DFT results

Si$_{2}$GeSn (No. 156), C incorporated on the Ge sublattice (next to 1 Si and 3 Sn), 1 in 8 | LDA | unit-cell edge length a 3.989 Å | cell length c 13.13 Å | mean distance between the dopant and its 4 nearest neighbours 2.159 Å | ΔV$_{atom}$/V$_{atom}$ -3.569 %
TaWS$_{2}$Se$_{2}$ (No. 187), Bi incorporated on the Ta sublattice, 1 in 4 | PBE+D3(BJ) | unit-cell edge length a 3.317 Å | cell length c 12.58 Å | mean distance between the dopant and its 6 nearest neighbours 2.790 Å | ΔV$_{atom}$/V$_{atom}$ 3.428 %
scandium indium gallium nitride Sc$_{2}$InGaN$_{4}$ (No. 11), Ti incorporated on the Ga sublattice, 1 in 4 | PBEsol | unit-cell edge length a 5.444 Å | b 3.154 Å | cell length c 10.46 Å | mean distance between the dopant and its 6 nearest neighbours 2.140 Å | ΔV$_{atom}$/V$_{atom}$ -0.201 %
PdAu (R-3m) | PBE | unit-cell edge length a 2.874 Å | cell length c 13.91 Å | ρ 15.19 g/cc | average nearest-neighbour interatomic distance 2.851 Å | minimum nearest-neighbour distance 2.851 Å
lithium rhodium hydride Li$_{4}$RhH$_{4}$ (No. 87) | PBEsol | unit-cell edge length a 6.216 Å | ρ 2.870 g/cc | average nearest-neighbour interatomic distance 1.803 Å | minimum nearest-neighbour distance 1.700 Å [measured: a = 6.36 Å (single crystal, single-crystal X-ray precession photographs), density 2.707 g/cm³ (tetragonal, single crystal, single-crystal X-ray diffraction)]
Sn$_{2}$Ge$_{2}$Se$_{3}$Te (No. 6) | rev-vdW-DF2 | unit-cell edge length a 4.623 Å | b 4.078 Å | cell length c 11.32 Å | ρ 5.815 g/cc | average nearest-neighbour interatomic distance 2.687 Å | lattice angle β of the conventional cell 90.65 degrees
K$_{2}$Ag$_{8}$Te$_{3}$Se$_{3}$ (No. 25), Ba incorporated on the K sublattice (19-fold site), 1 in 4 | PBEsol | unit-cell edge length a 4.268 Å | b 10.59 Å | cell length c 8.646 Å | mean distance between the dopant and its 19 nearest neighbours 3.877 Å | ΔV$_{atom}$/V$_{atom}$ -0.116 %
barium manganese phosphide BaMn$_{2}$P$_{2}$ (No. 139), C incorporated on the P sublattice, 1 in 10 | PBEsol | unit-cell edge length a 3.748 Å | cell length c 12.42 Å | mean distance between the dopant and its 4 nearest neighbours 1.905 Å | ΔV$_{atom}$/V$_{atom}$ -1.595 %